HoH3O3 (P63/m): theory against experiment

Lattice constant a: experiment: 6.24 Å (hexagonal); 6.255 Å (hexagonal); 6.266 Å (diffraction) | calculated: GGA-PBEsol 6.234 Å
Density: experiment: 6.02 g/cm³ | calculated: GGA-PBEsol 6.121 g/cm³; r²SCAN 6.08 g/cm³